Calculated properties

When tetragonal HfPd$_2$Au (P4/mmm) is calculated with MACE-MPA-0 (machine-learned potential), the lowest zone-centre optic mode frequency (negative when imaginary) is 86.11 1/cm.

When Ga3AlN4 (alloy, P63mc) is measured, the band gap is 3.95 eV (film, 106 nm, 300 K, spectroscopic ellipsometry). When the (010) surface of Ga3AlN4 (Cm) (4.7 Å film) is calculated with DFT-r2SCAN, the theoretical min. direct gap is 1.796 eV.